## ilmenite-type MgGeO$_{3}$
HSE results
theoretical widest gap near the Fermi level: 6.017 eV
theoretical gap between filled and empty levels: 6.017 eV
lab value: MgGeO3 (Pbca): optical gap 5.68 eV (polycrystal, 295 K, diffuse reflectance)

## Cu$_{2}$MgGeTe$_{4}$ (No. 121)
r²SCAN results
theoretical widest gap near the Fermi level: 0.393 eV
theoretical gap between filled and empty levels: 0.363 eV

## hexagonal GaP
HSE results
theoretical widest gap near the Fermi level: 2.196 eV
theoretical gap between filled and empty levels: 2.196 eV
lab value: GaP (P63mc): band gap 2.19 eV (nanostructure, film, 10 K, photoluminescence excitation)

## OsRuSe$_{4}$ (No. 10)
MS2 results
theoretical widest gap near the Fermi level: 0.641 eV
theoretical gap between filled and empty levels: 0.641 eV